Simulation summary

Compound & Symmetry & System & Functional & Calculated smallest valence-to-conduction band gap at the same k-point [eV] & measured \\
\hline
carbon ditelluride (CTe2) & Pa-3 & - & vdW-DF2 & 1.457 & - \\
Mg3ZnO4 & R-3m & -1.5% uniaxial strain along [0001] & r2SCAN+D4 & 4.247 & - \\
ordered In0.5Al0.5P & P-4m2 & under biaxial strain of +2% in the (001) plane & mBJ & 2.469 & In0.5Al0.5P (zincblende random alloy, F-43m): smallest direct gap = 2.6 eV (film, low-temperature optical absorption) \\
yttrium orthotantalate (YTaO4) & Cmc21 & - & PBEsol & 3.856 & YTaO4 (C2/c): optical gap = 5.0 eV (single crystal, absorption edge from Tauc plots of polarized transmittance) \\